First-principles data

Within PBE, ErB3O6 (space group R3) is found to have a volume per atom of 8 Å^3/atom.
Within PBE, Gd2Si2B3 (space group Immm, no. 71) is found to have a net magnetic moment μ of 2.0 Bohr magnetons per atom.
LiY4RhSi4 (lithium yttrium rhodium silicide) (space group P21/m, no. 11) was studied in r2SCAN, where its formation energy per atom equals -0.9 eV per atom.
BaMg2Sb2 (space group P-3m1) was studied in r2SCAN, where its volume per atom equals 33 Å^3/atom. In the lab, it shows a volume of 31.92 Å³/atom (diffraction).
SbCl3F6 (space group P2/c, no. 13) was studied in r²SCAN+D4, where its net magnetic moment μ equals 0.0 Bohr magnetons per atom.
Within r2SCAN, rhombohedral RbGeI3 (space group R3m, no. 160) is found to have a formation energy per atom of -0.9 eV per atom.
Within PBE, Fe3PdN (space group Pm-3m) is found to have a formation energy per atom of -0.1 eV per atom.
CaB2O4 (space group P21, no. 4) was studied in r2SCAN, where its theoretical VBM–CBM gap equals 7.1 eV.